DFT results

crystal, space group, system, functional, remark, result, experiment
Eu2W3O12, C2/c, -, PBE0, -, energy of formation -2.49 eV/atom, -
IrGe, "Pnma, No. 62", -, LAK, -, lattice constant a 5.633 Å; lattice constant b 3.609 Å; lattice constant c 6.358 Å, "a = 5.605, b = 3.484, c = 6.296 Å (orthorhombic MnP-type, Pnma setting, single crystal X-ray diffraction, on the paper's own axes)"
tetragonal FeTe, "P4/nmm, No. 129", -, r2SCAN, -, cohesive energy 3.60 eV per atom, "cohesive energy = 650 kJ/mol, or 3.37 eV per atom (heats of formation)"
V2CAs MAX phase, -, -, optB88-vdW, -, volume 11.9 Å³/atom, -
calcite-type NiCO3, -, -, r2SCAN+U, -, spin moment of Ni 1.72 μB, "ordered moment = 1.9 μB (for Ni, at 4.5 K, by neutron diffraction, on a powder)"
haydeeite (Cu3Mg(OH)6Cl2), -, -, vdW-DF2, -, lattice constant a 6.435 Å; lattice constant c 5.925 Å, "a = 6.273, c = 5.747 Å (293 K, diffraction)"
Pr3Ga3Ge2O10S3, P-62c, -, r2SCAN, -, volume 15.6 Å³/atom, -
zinc-blende AgI, -, on the r2SCAN+rVV10 structure, "r2SCAN with spin-orbit coupling, by independent particles and with the shift to HSE06's gap, where absorption reaches 1 per μm", -, theoretical optical gap 2.31 eV, band gap = 2.8 eV (zincblende)
Ba3Dy2P4S16, "Pbcn, No. 60", -, r2SCAN0, -, volume 25.2 Å³/atom, "volume = 24.72 Å³/atom (293 K, diffraction)"
Cs2SnP2Se6, "P21/c, No. 14", -, revPBE+D3, -, lattice constant a 10.196 Å; lattice constant b 13.145 Å; lattice constant c 10.708 Å; cell angle β 94.74 degrees, -
jalpaite Ag3CuS2, -, on the r2SCAN structure, "G0W0@r2SCAN, plus r2SCAN's shift by spin-orbit coupling", -, theoretical least direct gap 0.91 eV, "band gap = 1.05 eV (room-temperature tetragonal, powder, 300 K, diffuse reflectance)"
Pt2Al3, P-3m1, -, PBEsol, -, energy of formation -1.00 eV/atom, formation enthalpy = -475 kJ/mol (quoted from the de Boer and Pretorius compilations)
parascandolaite (KMgF3), -, -, RPBE, -, lattice constant a 4.138 Å, a = 3.979 Å (cubic perovskite)
K3SbS4, Cmc21, -, PBEsol, -, volume 28.5 Å³/atom, volume = 29.12 Å³/atom (diffraction)
CsCl-type TlI, -, -, SCAN, without LO-TO splitting, top optical phonon 22 cm-1, "zone-centre TO phonon = 53 cm⁻¹ (CsCl type, infrared absorption)"
Ca4GdO(BO3)3, Cm, -, revPBE+D3, -, spin moment of Gd 6.78 μB, -
hexagonal Laves phase TaFe2, -, -, "MACE-MPA-0 (a learned potential that was trained on PBE), at its own relaxed structure and not DFT's", -, volume 13.2 Å³/atom, -
RbPb2Br5, "I4/mcm, No. 140", -, BLYP, -, lattice constant a 8.867 Å; lattice constant c 16.006 Å, "a = 8.445, c = 14.593 Å (tetragonal (NH4)Pb2Br5 type, 300 K, synchrotron X-ray powder diffraction)"
dhcp La, P63/mmc, -, r2SCAN+rVV10, -, bulk modulus 23 GPa, bulk modulus = 24.3 GPa (300 K)
rutile MnF2, P42/mnm, -, PBE, -, electronic permittivity 2.85, "electronic permittivity = 2.25 (rutile, single crystal, along c, infrared reflectivity)"
CeSn3, "Pm-3m, No. 221", -, BLYP, -, bulk modulus 45 GPa, bulk modulus = 54 GPa
K4Ge(P2S6)2, C2/c, on the r2SCAN+rVV10 structure, B3LYP, it relaxed far from the starting structure, theoretical band gap 3.45 eV, K4Ge(P2S6)2 (monoclinic): band gap = 3.0 eV (single crystal)
SnGeS3, "P21/c, No. 14", -, r2SCAN+rVV10, -, volume 24.5 Å³/atom, volume = 24.47 Å³/atom (diffraction)
alpha-WB, I41/amd, -, vdW-DF3-opt2, -, lattice constant a 3.133 Å; lattice constant c 16.922 Å, "a = 3.116, c = 16.91 Å"